DFT results

MS2 run on monoclinic InAl2GaP3As (Pm, No. 6) finished: volume per atom = 22.3 Å³ per atom
r²SCAN run on orthorhombic Ti4AlCNO (Imm2, No. 44) finished: volume per atom = 11.6 Å³ per atom
MACE-MPA-0 (machine-learned potential) run on cubic LaYInGa (F-43m, No. 216) finished: volume per atom = 27.1 Å³ per atom
r²SCAN run on MgYPd2 (P4/mmm) finished: volume per atom = 18.7 Å³ per atom
GAM run on tetragonal Sc2ZrAlC (P4/mmm, No. 123) finished: volume per atom = 17.9 Å³ per atom
GGA-PBEsol run on monoclinic Ca2AuP (Cm, No. 8) (remark: doubtful: it relaxed to a cell whose proportions differ from the given one's by over 8%) finished: volume per atom = 25.9 Å³ per atom
GGA-PBEsol run on InGa3AlAs3Sb2 (Cm) finished: volume per atom = 26.2 Å³ per atom
GGA-PBEsol run on ScPd4As2 (P42/mnm) finished: volume per atom = 16.3 Å³ per atom
r²SCAN run on In5CP4 (I4/m) finished: volume per atom = 19.4 Å³ per atom
GGA-PBEsol run on orthorhombic Ba2PbF6 (Immm, No. 71) finished: volume per atom = 18.5 Å³ per atom
PET-MAD-S 1.6+D3(BJ) (machine-learned potential) run on monoclinic MgAg2SiTe3S (Cm, No. 8) finished: volume per atom = 27.9 Å³ per atom
MACE-MPA-0+D3(BJ) (machine-learned potential) run on cubic antiperovskite Ca3SiO finished: volume per atom = 20.9 Å³ per atom [experiment: Ca3SiO (Pnma): volume 20.98 Å³/atom (diffraction)]
GGA-PBEsol run on trigonal AuCu3Sn2Bi2 (P3m1, No. 156) finished: volume per atom = 20.6 Å³ per atom
r²SCAN run on monoclinic Sr3CaY2O6 (Cm, No. 8) finished: volume per atom = 15.3 Å³ per atom
vdW-DF run on rhombohedral SnGeO3 (R-3, No. 148) finished: volume per atom = 16.6 Å³ per atom
r²SCAN+SOC run on KYTe2 (R-3m) finished: volume per atom = 35.7 Å³ per atom